| Compound | Space group | Case | experimental value | Method | Remark | Result |
|---|---|---|---|---|---|---|
| Zn2Al3 | P-3m1 | on the lattice of Au2Al3 | - | r2SCAN+D3(BJ)+SOC | - | computed band gap 0.00 eV |
| ordered Ga$_{0.5}$Al$_{0.5}$Te$_{0.125}$Se$_{0.875}$ | P3m1, No. 156 | -0.75% biaxial strain in the (0001) plane | - | rev-vdW-DF2 | - | hole mass (harmonic mean over directions) 0.273 m_e; energy relative to the unstrained cell 1.058 meV/atom; mean in-plane stress, positive in tension -0.816 GPa |
| CsNO$_{2}$ | P3$_{1}$21, No. 152 | - | - | rMS-RPBEl | - | volume 24.4 Å³/atom |
| AgCu$_{3}$Sr$_{4}$ | Pmm2, No. 25 | +0.5% uniaxial strain along [100] | - | DFT (PBEsol) | - | volume 27.9 Å³/atom |
| C$_{10}$H$_{10}$Br$_{6}$IN$_{2}$P | C2/m, No. 12 | at 1 GPa | - | DD-r2SCANH | - | computed smallest direct gap 2.752 eV |
| GaO$_{5}$SrTa | C2/c, No. 15 | - | - | DFT (PBEsol) | - | lowest optical phonon at the zone centre (negative if imaginary) 63.91 cm⁻¹ |
| CoTiV$_{2}$ | Immm, No. 71 | - | - | r2SCAN meta-GGA | - | transverse speed of sound in a polycrystal 3.385 km/s; elastic Debye temperature 479.5 K |
| BiO$_{5}$Sr$_{2}$Tl | Immm, No. 71 | - | - | LAK | - | energy of formation -1.95 eV/atom |
| AsRuSe | P2$_{1}$, No. 4 | - | - | PET-OMat-S (machine-learned potential) | - | volume 18.1 Å³/atom |
| AlAuCu$_{2}$ | F$\bar{4}$3m, No. 216 | - | - | HSE06 hybrid DFT | - | density of states within about 0.2 eV of the Fermi level 0.211 states/eV per atom; mean Fermi velocity 15.16 10⁵ m/s |
| Au$_{4}$BiSbSn$_{2}$ | Cccm, No. 66 | - | - | r2SCAN meta-GGA | doubtful: it includes the strain energy of another functional's geometry | energy relative to the I4/mmm order -1.402 meV/atom |
| ordered Ga$_{0.5}$Al$_{0.5}$Te$_{0.375}$Se$_{0.125}$S$_{0.5}$ | P3m1, No. 156 | -4.5% uniaxial strain along [11-20] | - | r2SCAN+D3(BJ) | - | mean electron mass 0.52 m_e |
| AgAuLa$_{6}$O$_{12}$ | C2/m, No. 12 | - | - | MACE-MPA-0 (machine-learned potential) | - | volume 15.9 Å³/atom |
| O$_{2}$SrTa | C2/m, No. 12 | on the lattice of CaTaO2 | - | r2SCAN+rVV10 | - | computed band gap 0.00 eV |
| AsB$_{3}$InSb$_{3}$ | Amm2, No. 38 | - | - | Hartree-Fock | doubtful | onset of strong absorption (10 per μm) 7.069 eV; reflectance at 589 nm 17.33 %; refractive index at 589 nm 2.426; extinction coefficient at 589 nm 0.000; refractive index at 193 nm 3.081; extinction coefficient at 193 nm 0.060 |
| C$_{24}$H$_{16}$N$_{2}$ | P2$_{1}$/c, No. 14 | - | volume 9.37 Å³/atom (113 K, diffraction) | r2SCAN+rVV10 | - | volume 9.1 Å³/atom |
| triclinic tetrathiafulvalene (C$_{6}$H$_{4}$S$_{4}$) | - | at 1 GPa | C6H4S4 (P-1): a = 8.31, b = 12.78, c = 7.958 Å (100 K, X-ray diffraction, on the paper's own axes) | r2SCAN+D3(BJ) | - | lattice constant a 7.575 Å; lattice constant b 8.191 Å; lattice constant c 12.45 Å; density 1.837 g/cm³; mean distance to the nearest neighbour 1.306 Å; shortest distance from C to its first shell of neighbours 1.078 Å |
| C$_{5}$H$_{5}$Cl$_{3}$Ti | P2$_{1}$/m, No. 11 | at 2 GPa | C5H5Cl3Ti (P21/m) at ambient pressure: volume 14.71 Å³/atom (296 K, diffraction) | r2SCAN+D3(BJ) | - | volume 12.5 Å³/atom |
| CoFe$_{2}$Ga$_{4}$Hf$_{2}$Ir$_{4}$Ni$_{3}$ | Fmm2, No. 42 | - | - | mBEEF | - | net moment 0.53 μB/atom |
| CdS | P42/mnm | - | CdS (F-43m): volume 24.81 Å³/atom (diffraction) | HSE06 hybrid DFT | - | volume 26.9 Å³/atom |
| AgAuPd$_{4}$Sn$_{2}$ | P4/nmm, No. 129 | - | - | WC | - | density of states within about 0.4 eV of the Fermi level 0.420 states/eV per atom |
| CaMnAlIn2 | P4/mmm | - | - | r2SCAN meta-GGA | not the ground state; doubtful | volume 22.9 Å³/atom |
| Mg2ScHg | I4/mmm | - | - | PET-OMat-S (machine-learned potential) | - | elastic constant C44 40.00 GPa; Poisson's ratio (Hill average) 0.292; longitudinal speed of sound in a polycrystal 3.916 km/s; transverse speed of sound in a polycrystal 2.123 km/s; elastic Debye temperature 252.1 K |
| Y3ScGa2Se6 | Cm | +1.6% biaxial strain in the (100) plane | - | HSE06 hybrid DFT | - | volume 24.8 Å³/atom |